Task: estimate the the Boltzmann equation for a metal (on r2SCAN's electron-phonon coupling, with PBEsol's spin-orbit correction) result for Sc₄SbTe₄ (C2/m, #12).
Answer: mean free path of electrons at 300 K in r2SCAN, with any correction for spin-orbit coupling 9.7 nm, phonon-limited resistivity at 300 K 35.55 μΩ cm, resistivity at 300 K of a square wire 8 nm wide in r2SCAN, with any correction for spin-orbit coupling 62.8 μΩ cm, Drude lifetime of the electrons at 300 K in r2SCAN, with any correction for spin-orbit coupling 19.2 fs, ratio of the highest to the lowest resistivity by direction in r2SCAN, with any correction for spin-orbit coupling 1.56 and phonon-limited resistivity at 300 K along the best direction in r2SCAN, with any correction for spin-orbit coupling 30.27 μΩ cm

Task: estimate the strained cells' stresses (r2SCAN) result for Sc₂SeS₂ (C2/m, #12) (temperature: 300, bands: hse06, carriers: holes, doping: 19).
Answer: longitudinal modulus, as AMSET was given it 113 GPa

Task: estimate the r²SCAN result for Ni2In3 (P-3m1).
Answer: resistivity at 300 K of a square wire 8 nm wide in r2SCAN, with any correction for spin-orbit coupling 20.3 μΩ cm, Drude lifetime of the electrons at 300 K in r2SCAN, with any correction for spin-orbit coupling 25.5 fs, phonon-limited resistivity at 77 K by Ziman's formula in r2SCAN, with any correction for spin-orbit coupling 1.21 μΩ cm, plasma energy in r2SCAN, with any correction for spin-orbit coupling 5.18 eV, rise of the phonon-limited resistivity with temperature at 300 K 0.356 % per K and ratio of the highest to the lowest resistivity by direction in r2SCAN, with any correction for spin-orbit coupling 1.48

Task: estimate the HSE06 with spin-orbit coupling result for BeHCl (Cmc21).
Answer: calculated band gap 6.81 eV

Task: estimate the r²SCAN result for Sc3ZrN4 (Cmmm).
Answer: root-mean-square Fermi velocity 8.63 10⁵ m/s, plasma frequency along a 5.13 eV, plasma frequency along b 4.92 eV and plasma frequency along c 5.15 eV

Q: What does r2SCAN+rVV10 give for AsSe₂ (P3̄m1, #164)?
A: The bulk modulus is 37 GPa.

Q: What does r2SCAN+rVV10 give for AgMgGaSe₃ (Cm, #8)?
A: The bulk modulus is 56 GPa.

Q: What does r²SCAN give for defect chalcopyrite CoGa₂S₄?
A: The volume is 20.7 Å³/atom.

Q: What does r2SCAN+rVV10 give for the (100) surface of MnGa2Se4 (I-4)?
A: The surface energy is 0.69 J/m2.

Q: What does AMSET without the carriers' screening of phonons (r2SCAN's bands fitted to HSE06's, with spin-orbit coupling) give for Sb₄Te₃S₃ (R3m, #160)?
A: The share of polar phonons in the pure crystal's scattering of holes at 600 K is 91 %, the ratio of the best axis's peak power factor with holes at 600 K by AMSET to the worst axis's at that doping is 15.1, the peak power factor with holes at 600 K by AMSET along the best axis is 9.8 μW/(cm K²), the conductivity with 10¹⁹ holes per cm³ at 600 K by AMSET is 41 S/cm and the mobility with 10¹⁹ holes per cm³ at 600 K by AMSET is 20 cm²/(V s).

Q: What does PBEsol, quasi-harmonic to first order give for spinel ZnCr₂O₄?
A: The mean linear thermal expansion at 300 K by PBEsol is 4.2 10⁻⁶/K, the mean linear thermal expansion from 300 to 1000 K by PBEsol is 5.8 10⁻⁶/K, the mean Grüneisen parameter at 300 K by PBEsol is 0.80 and the thermal pressure coefficient at 300 K by PBEsol is 2.42 MPa/K.
As measured, ZnCr2O4 (Fd-3m) has a linear thermal expansion coefficient of 8.72 10⁻⁶/K (spinel).

Q: What does r²SCAN give for Sc5GeS5 (C2/m)?
A: The density is 3.48 g/cm³, the energy above competing phases is 5 meV/atom, the cohesive energy is 5.49 eV/atom and the states at Fermi level is 0.21 per eV per atom.

Task: estimate the HSE result for Cu₂InGaTe₄ (I4̄, #82).
Answer: calculated band gap 1.22 eV
When Cu2InGaTe4 (alloy, I-42d) is measured, the band gap is 1.27 eV (film, optical absorption).

Q: What does r2SCAN, quasi-harmonic to first order give for AcAlO₃ (Pm3̄m, #221)?
A: The mean linear thermal expansion at 300 K by r2SCAN is 9.1 10⁻⁶/K, the mean linear thermal expansion from 300 to 1000 K by r2SCAN is 10.6 10⁻⁶/K, the mean Grüneisen parameter at 300 K by r2SCAN is 1.97 and the thermal pressure coefficient at 300 K by r2SCAN is 5.41 MPa/K.

Q: What does HSE give for BiMn₂O₆ (P3̄1m, #162) (temperature: 300) (remark: without scattering by spins)?
A: The lattice thermal conductivity in its best direction at 300 K by the Boltzmann equation in HSE06 is 8.60 W/(m K), the mean lattice thermal conductivity with one isotope of each element at 300 K by the Boltzmann equation in HSE06 is 7.65 W/(m K), the lattice thermal conductivity along a at 300 K by the Boltzmann equation in HSE06 is 8.60 W/(m K), the lattice thermal conductivity along b at 300 K by the Boltzmann equation in HSE06 is 8.60 W/(m K) and the lattice thermal conductivity along c at 300 K by the Boltzmann equation in HSE06 is 5.72 W/(m K).

Task: estimate the HSE result for Hg₂WO₄ (C2/c, #15).
Answer: formation energy -1.36 eV/atom
In the lab, Hg2WO4 (phase not stated) shows a formation enthalpy of -958 kJ/mol (298 K).